formula, symmetry, case, expt., method, remark, result
SrPbHfTiO6, Pmmm, -, -, DFT (PBEsol), doubtful: the cell and its end members may not have kept one structure, alloy formation enthalpy from the P4/mmm parent compounds Sr2HfTiO6 and Pb2HfTiO6 -0.794 meV/atom
Pb2Mg4I11Br, Pm, -, -, PET-OMat-S+D3(BJ) (machine-learned potential), -, formation enthalpy -1.24 eV atom⁻¹
Hf3S5Se, Cm, "ultrathin sheet, layer count 2", -, PBE+D3(BJ), -, reciprocal of the direction-averaged inverse hole effective mass 0.233 mₑ
zinc-blende AlAs, F-43m, "(110) surface, 10.0 Å film", "AlAs (zincblende, F-43m): electron affinity 3.51 eV (298 K)", DFT (PBE), -, electron affinity χ 4.43 eV
Cu2GaBSe4(100) slab, I-4, 10.7-Å-thick slab, -, DFT-LDA, -, surface energy γ 1.06 J/m^2
Zr2TiN3, P-3m1, "Mn_Ti, 1/4 substitution", -, DFT (PBEsol), doubtful, electronic density of states near the Fermi level (within about 0.4 eV) 0.383 states/eV per atom; net magnetic moment of the simulation cell (spin only) 4.09 Bohr magnetons; largest local magnetic moment (spin contribution) 3.761 Bohr magnetons
ZnSnAsP, Cc, -, -, HSE06 hybrid DFT, doubtful: it includes the strain energy of another functional's geometry, alloy formation enthalpy from the I-42d parent compounds ZnSnAs2 and ZnSnP2 2.675 meV/atom
TiMoN2, P6_3/mmc, "In_Mo, 1/8 substitution", -, PET-MAD-S 1.6 (machine-learned potential), -, substitution energy 3.61 eV
layered hexagonal aluminum nitride(11-20) slab, -, 8.3-Å-thick slab, -, DFT (PBE), -, surface energy γ 1.99 J/m^2
SiGe3, Imm2, "(010) surface, 6.5 Å film, hydrogen-capped", -, HSE06 hybrid DFT, -, ionization potential (IP) 4.93 eV
rock-salt strontium oxide(110) slab, -, 9.1-Å-thick slab, SrO (Fm-3m): electron affinity 1 eV, DFT-LDA, -, electron affinity χ 1.73 eV
beta-nickel hydride(001) slab, -, 7.3-Å-thick slab, -, DFT-LDA, doubtful: it includes the strain energy of another functional's geometry, surface energy γ 1.74 J/m^2
SiGe, R-3m, "As_Ge, in-plane biaxial strain of -1%, (0001) orientation (pseudocubic {111}), 1-in-14 substitution", -, r2SCAN meta-GGA, doubtful: it includes the strain energy of another functional's geometry, substitution energy 0.52 eV
GaInSb2(11-20) slab, P3m1, 9.1-Å-thick slab, "bulk Ga0.5In0.5Sb (alloy, F-43m): band gap 0.34 eV", HSEsol, -, "computed direct gap E_g,dir 1.506 eV"
β-gallium oxide(100) slab, -, 6.0-Å-thick slab, -, PW91, doubtful: it includes the strain energy of another functional's geometry, surface energy γ 0.49 J/m^2
In3PSb2, P3m1, "In_Sb⁰ (site 1 of 2), 24-atom simulation cell", -, DFT (PBEsol), -, electronic density of states near the Fermi level (within about 0.4 eV) 0.182 states/eV per atom
PdSb2, Pa-3, "(001) surface, 6.5 Å film", -, rev-vdW-DF2, doubtful, electronic density of states near the Fermi level (within about 0.2 eV) 0.270 states/eV per atom
CdZnSiO4, I2_12_12_1, "P_O (site 2 of 2), 1/16 substitution", -, PBEsol+U, -, net magnetic moment of the simulation cell (spin only) 1 Bohr magnetons; largest local magnetic moment (spin contribution) 0.330 Bohr magnetons
zinc-blende aluminum phosphide(110) slab, -, 11.7-Å-thick slab, -, DFT (PBE), -, electron affinity χ 4.43 eV
TaVO5, P21/m, "(010) surface, 5.6 Å film", -, DFT (PBEsol), -, computed bandgap energy 2.04 eV
Ge3Sn3N8, R-3m, -, -, DFT (PBEsol), -, V/N 11.7 Å³ per atom
NiAs-type zirconium monotelluride(11-20) slab, -, 3.7-Å-thick slab, -, DFT (PBE), -, average nearest-neighbour interatomic distance 2.942 Å; z_max − z_min of the slab's atomic positions 2.888 Å; minimum distance between any two atoms 2.942 Å
Pb2SSe, R-3m, "(11-20) surface, 4.2 Å film", "bulk PbS0.5Se0.5 (alloy, Fm-3m): band gap 0.33 eV (300 K)", DFT (PBE), -, computed bandgap energy 1.66 eV
Hf4NbN5, R-3m, -, -, DFT-LDA, doubtful: it includes the strain energy of another functional's geometry, formation enthalpy -2.25 eV atom⁻¹